Simulation summary

According to revTPSS, γ-PbCsI3 (remark: doubtful: it includes the strain energy of another functional's geometry) has a formation energy per atom of -1.2 eV per atom. In experiments on it, the formation enthalpy is -538.9 kJ/mol (solution calorimetry in DMSO).

At the HSE06 level, a neutral Al-on-W antisite (14-fold site) in Nb5W4Al (P4/mmm) (40-atom cell, from the pure elements) (remark: doubtful: it includes the strain energy of another functional's geometry) shows a formation energy E_f of -0.2 eV.